Formula	Symmetry	System	expt.	Theory	Remark	Net magnetic moment [μB per atom]
cubic VScF6	Fm-3m	-	-	r2SCAN meta-GGA	-	0.25
Co2FeGa	P4/mmm	-	Co2FeGa (Fm-3m): saturation moment per atom = 1.26 μB	HSE06 hybrid DFT	-	1.42
trigonal Cr2CaAs2	P-3m1	-	-	DFT-LDA	not the ground state; doubtful: it relaxed to a cell whose proportions differ from the given one's by over 8%	0.19
tetragonal MnSiAl	P4_2/mmc	-	-	HSE06 hybrid DFT	-	1.03
trigonal ReSeTe	P3m1	at the lattice parameters of CrSeTe	-	vdW-DF-cx	-	0.33
trigonal VZrSe3Te	P3m1	-	-	mBEEF	-	0.20
Cu2Br3Cl	Pm	-	-	PBEsol+D3(BJ)	-	0.06
VInSbF6	P3	+1% biaxial strain in the (0001) plane	-	DFT-LDA	-	0.33
orthorhombic Rh2Ni	Immm	at the lattice parameters of IrRh2	-	MS2	-	0.51
tetragonal GaAl2EuSi	I4mm	-	-	DFT (PBEsol)	-	1.37
trigonal cerium oxyselenide (Ce2O2Se)	P-3m1	at the lattice parameters of Ce2O2S	-	HSE06 hybrid DFT	-	0.40
orthorhombic Ag2AuNi5	Fmm2	-	-	AM05	-	0.24